First-principles data

Experimentally, KMgF3 (Pm-3m) has a volume of 12.70 Å³/atom (diffraction). DFT (PBEsol) gives cubic perovskite KMgF₃ an average volume per atom of 12.7 Å^3/atom.
HSE06+D3(BJ) predicts that Hf₄AsPTe₄ in C2/m, No. 12 has an average volume per atom of 23.5 Å^3/atom.
SevenNet-0 (machine-learned potential) gives La₂C in P4/mmm, No. 123 an average volume per atom of 26.1 Å^3/atom.
Experiment gives unstrained CaTe (Fm-3m) a volume of 31.93 Å³/atom (diffraction). DFT (PBEsol) predicts that rock-salt CaTe (+4.5% equibiaxial strain in (110)) has an average volume per atom of 33.1 Å^3/atom.
DFT (r2SCAN) predicts that GaAlB₂N₄ in Cm, No. 8 (-1.6% equibiaxial strain in (100)) has an average volume per atom of 8.1 Å^3/atom.
DFT (PBEsol) predicts that TlInCl3 in R3 has an average volume per atom of 31.1 Å^3/atom.
As measured, unstrained TiGe2 (Fddd) has a volume of 15.97 Å³/atom (diffraction). hybrid DFT (HSE06) predicts that C54 TiGe2 in Fddd (-1.5% uniaxial strain along [001]) has an average volume per atom of 15.6 Å^3/atom.
hybrid DFT (HSE06) gives Hf₆VMoSi₄ in C2/m, No. 12 an average volume per atom of 17.3 Å^3/atom.
In the lab, WN (P-6m2) shows a volume of 10.23 Å³/atom (diffraction). TPSS gives WN in Cm an average volume per atom of 10.9 Å^3/atom.
SevenNet-l3i5 (machine-learned potential) predicts that CoIr₂ in P3̄m1, No. 164 has an average volume per atom of 13.6 Å^3/atom.
DFT (r2SCAN) gives Fr₄ClBr₃ in Pm3̄m, No. 221 an average volume per atom of 50.7 Å^3/atom.
r²SCAN+D3(BJ) gives HfSSe in P3m1, No. 156 (-2% equibiaxial strain in (0001)) an average volume per atom of 23.0 Å^3/atom.